First-principles data

Q: What does optB86b-vdW give for Fe2Pt (Fd-3m)?
A: The density of electronic states g(E) within roughly 0.2 eV on either side of the Fermi level is 0.767 states/eV per atom, the spin polarization near the Fermi level is -0.88 % and the maximum site-projected spin moment is 2.299 μ_B.

Q: What does HSE12s+SOC give for Hf3C2F (P-3m1)?
A: The calculated energy band gap is 0.00 eV.

Q: What does DFT-LDA give for Nb3RuCN2 (No. 44)?
A: The density of electronic states g(E) within roughly 0.2 eV on either side of the Fermi level is 0.538 states/eV per atom.

Q: What does r2SCAN meta-GGA give for IrNi2Ag (No. 166)?
A: The volume per atom is 13.2 Å³ per atom.

Task: estimate the r2SCAN+D3(BJ)-ATM result for Sc2S3 (Pnma).
Answer: volume per atom 18.3 Å³ per atom

Q: What does HSE06 hybrid DFT give for Ag4TiS4 (No. 121) (in the Ag4TiSe4 lattice)?
A: The calculated minimum vertical band gap is 2.710 eV.

Task: estimate the DFT (PBEsol) result for Ba2Ni3Ga (Pmm2).
Answer: formation energy -0.05 eV per atom

Task: estimate the DFT-LDA result for CuHg2AlSeS3 (Cm) (remark: doubtful: it includes the strain energy of another functional's geometry).
Answer: formation energy referenced to the I-42m phases of CuHg2AlS4 and CuHg2AlSe4 2.971 meV/atom

Task: estimate the LDA+SOC result for NaTiSe2 (No. 119).
Answer: magnetic moment per atom 0.18 μB/atom

Q: What does vdW-DF3-opt1 give for Sr2CdCu (No. 160)?
A: The volume per atom is 33.7 Å³ per atom.

Q: What does DFT-LDA give for CaNi4O8 (No. 166) (-1% uniaxial deformation along [0001])?
A: The magnetic moment per atom is 0.13 μB/atom.

Experimentally, unstrained Pt3Sn (Pm-3m) has a volume of 16.00 Å³/atom (diffraction).
Q: What does rev-vdW-DF2 give for L12 Pt3Sn (biaxially strained by -1% in the (001) plane)?
A: The volume per atom is 16.7 Å³ per atom.

Task: estimate the HSE06 hybrid DFT result for MgPb2SnTe2S2 (No. 10).
Answer: formation energy -0.53 eV per atom

As measured, unstrained YTaO4 (C2/c) has a highest zone-centre phonon of 825 cm⁻¹ (powder, Raman at room temperature).
Q: What does HSE06 hybrid DFT give for M-YTaO4 (No. 15) (+3% uniaxial deformation along [100], cell otherwise fixed) (remark: without LO-TO splitting)?
A: The highest optical phonon frequency at Γ is 815 cm^-1.

Task: estimate the DFT (PBEsol) result for RbNaZn2P2 (No. 164) (remark: without LO-TO splitting).
Answer: highest optical phonon frequency at Γ 331 cm^-1

Task: estimate the DD-r2SCANH result for Cd3In2GaP3Se3 (No. 8) (biaxially strained by -0.8% in the (010) plane).
Answer: calculated minimum vertical band gap 1.650 eV

Q: What does optB88-vdW give for CsIrTe2 (No. 194) (remark: without LO-TO splitting)?
A: The highest optical phonon frequency at Γ is 167 cm^-1.

Q: What does AM05 give for Na2CdSnBr6 (No. 146)?
A: The me* is 0.63 m0.

Task: estimate the DFT (PBEsol) result for ordered GaTe0.5Se0.5 (No. 166).
Answer: frequency of the lowest Γ-point optical mode (negative values denote imaginary frequencies) 90.33 cm^-1, ρph(300 K) in the ab plane 18.79 micro-ohm cm, c-axis electron-phonon resistivity at 300 K 20.11 micro-ohm cm, EPC constant λ 0.801 and mean free path of electrons at 300 K 5.432 nm

Q: What does HISS give for PCl2Br (No. 1)?
A: The calculated minimum vertical band gap is 3.670 eV.

Task: estimate the DFT (PBEsol) result for TiMoN2 (No. 149).
Answer: bulk elastic modulus 335 GPa

Task: estimate the DFT (PBEsol) result for Pd2CuZn (No. 99).
Answer: resistivity–mean free path product in the basal plane 9.192 10⁻¹⁶ Ω m² and ρλ along the c-axis 11.60 10⁻¹⁶ Ω m²

Task: estimate the HISS result for ZnSi3 (No. 187).
Answer: density of electronic states g(E) within roughly 0.2 eV on either side of the Fermi level 0.321 states/eV per atom and Fermi velocity averaged over the Fermi surface 12.64 10⁵ m/s

Q: What does optB86b-vdW give for Sr2IrPtCN (No. 22)?
A: The density of electronic states g(E) within roughly 0.4 eV on either side of the Fermi level is 0.326 states/eV per atom.